Computed values

Within HSE, a Pb-for-Ga substitution in Ga4NPAs2 in I-42m, tetragonal (1-in-16 replacement) is found to have a computed largest Eg near the Fermi energy of 0.462 eV and a computed occupied-unoccupied gap of 0.000 eV.
A Nb-for-Sn substitution in Ruddlesden–Popper Ba3Sn2O7 (1-in-4 replacement) was studied in DD-r2SCANH, where its computed largest Eg near the Fermi energy equals 3.120 eV, its computed occupied-unoccupied gap equals 1.329 eV, its cell spin magnetic moment equals 1 μB and its largest on-site spin moment equals 0.545 μB.
TaOCl2Br in C2/m, monoclinic was studied in vdW-DF2, where its computed largest Eg near the Fermi energy equals 2.749 eV and its computed occupied-unoccupied gap equals 2.749 eV.
Within BLYP, a Ga-for-Zn substitution in Cu2ZnSiSSe3 in Cm, monoclinic (1-in-4 replacement) is found to have a computed largest Eg near the Fermi energy of 0.294 eV and a computed occupied-unoccupied gap of 0.000 eV.
Within LDA, an As-for-Mo substitution (site 2 of 2) in Zn3Mo2O9 in P21/m, monoclinic (1-in-4 replacement) (remark: doubtful: the moment doesn't fit the electron count, so bands are partly filled on this k-mesh) is found to have a computed largest Eg near the Fermi energy of 2.986 eV and a computed occupied-unoccupied gap of 0.000 eV.
A neutral Ge vacancy in GeSiC2 in R3m (28-atom cell) was studied in HSEsol, where its computed largest Eg near the Fermi energy equals 0.276 eV, its computed occupied-unoccupied gap equals 0.000 eV, its cell spin magnetic moment equals 2 μB and its largest on-site spin moment equals 0.230 μB.
In the lab, undoped AgAlSnSe4 (tetragonal) shows a band gap of 1.85 eV. Within HSE, a Br-for-Se substitution (next to 1 Ag, 2 Al and 1 Sn) in AgAlSnSe4 in Imma, orthorhombic (1-in-16 replacement) is found to have a computed largest Eg near the Fermi energy of 0.433 eV and a computed occupied-unoccupied gap of 0.000 eV.
A neutral Pb-on-P antisite defect in PbGeP2O8 in C2/c, monoclinic (48 atoms per supercell) was studied in GGA-PBEsol, where its computed largest Eg near the Fermi energy equals 2.283 eV and its computed occupied-unoccupied gap equals 0.167 eV.
Measurements on undoped Mo3S4 (Mo6PbS8 type, R-3) find a band gap of 0 eV (a metal, no gap). Within GGA-PBEsol, a F-for-S substitution (4-fold site) in Mo3S4 in R-3, rhombohedral (1-in-16 replacement) is found to have a computed largest Eg near the Fermi energy of 0.332 eV and a computed occupied-unoccupied gap of 0.000 eV.
Within HSE, Sb substituting for S in In2S2Te in I41md (1 in 12) is found to have a computed largest Eg near the Fermi energy of 1.348 eV, a computed occupied-unoccupied gap of 0.000 eV, a cell spin magnetic moment of 1 μB and a largest on-site spin moment of 0.310 μB.
Within r²SCAN, Al substituting for Hg in Cd2HgZnTe4 in R3m (1 in 4) is found to have a computed largest Eg near the Fermi energy of 0.800 eV and a computed occupied-unoccupied gap of 0.000 eV.
Within HSE, a Sr-for-Y substitution in Y2ScAlN4 in C2/m, monoclinic (1-in-8 replacement) is found to have a computed largest Eg near the Fermi energy of 1.542 eV and a computed occupied-unoccupied gap of 0.000 eV.
A neutral N vacancy (site 3 of 8) in GaAl4B3N8 in Cm, monoclinic (32 atoms per supercell) was studied in SOGGA11, where its computed largest Eg near the Fermi energy equals 2.462 eV and its computed occupied-unoccupied gap equals 0.436 eV.
When undoped LiNbO3 (R3c) is measured, the optical gap is 3.78 eV. An As-for-Li substitution in ferroelectric lithium niobate (1-in-8 replacement) was studied in PBE0-1/3 (remark: doubtful: the moment doesn't fit the electron count, so bands are partly filled on this k-mesh), where its computed largest Eg near the Fermi energy equals 3.449 eV, its computed occupied-unoccupied gap equals 0.000 eV, its cell spin magnetic moment equals 0.750 μB and its largest on-site spin moment equals 0.171 μB.
Within HSE, Ag2TeI4 in I4/m is found to have a computed largest Eg near the Fermi energy of 2.526 eV and a computed occupied-unoccupied gap of 2.526 eV.
A neutral K vacancy (next to 6 K and 4 Tl) in KTl in Cmce (24-atom cell) was studied in ωB97X (remark: doubtful), where its computed largest Eg near the Fermi energy equals 2.965 eV and its computed occupied-unoccupied gap equals 2.965 eV.
Within r²SCAN, a Cs-for-Rb substitution in RbKPb2As2 in P3m1, trigonal (1-in-4 replacement) is found to have a computed largest Eg near the Fermi energy of 0.561 eV and a computed occupied-unoccupied gap of 0.561 eV.
A neutral Mg vacancy (site 2 of 2) in Mg4SnSiO8 in P3m1, trigonal (42 atoms per supercell) was studied in r²SCAN, where its computed largest Eg near the Fermi energy equals 3.103 eV and its computed occupied-unoccupied gap equals 0.241 eV.
Measurements on Ba3In2O6 (I4/mmm) find a band gap of 2.8 eV (tetragonal, powder). Within HSE, Ba3In2O6 in I4/mmm is found to have a computed largest Eg near the Fermi energy of 2.097 eV and a computed occupied-unoccupied gap of 2.097 eV.
A Pd-for-Y substitution in beta-yttrium disilicate in C2/m, monoclinic (1-in-6 replacement) was studied in CAM-B3LYP (remark: doubtful), where its computed largest Eg near the Fermi energy equals 5.697 eV.
V substituting for Nb in Li3NbO4 in I-43m (1 in 4) was studied in GGA-PBEsol, where its computed largest Eg near the Fermi energy equals 2.964 eV and its computed occupied-unoccupied gap equals 2.964 eV.
Within HSE, BeHgZn2Te4 in I-4, tetragonal is found to have a computed largest Eg near the Fermi energy of 1.983 eV and a computed occupied-unoccupied gap of 1.983 eV.
A neutral As-on-Sb antisite defect in In3GaAs3Sb in Pmm2, orthorhombic (32 atoms per supercell) was studied in HSE, where its computed largest Eg near the Fermi energy equals 0.226 eV and its computed occupied-unoccupied gap equals 0.226 eV.
As measured, undoped ZnTa2O6 (Pbcn) has a band gap of 4.36 eV. Within r²SCAN, a Hf-for-Ta substitution in trirutile zinc tantalate (1-in-8 replacement) is found to have a computed largest Eg near the Fermi energy of 3.556 eV and a computed occupied-unoccupied gap of 0.000 eV.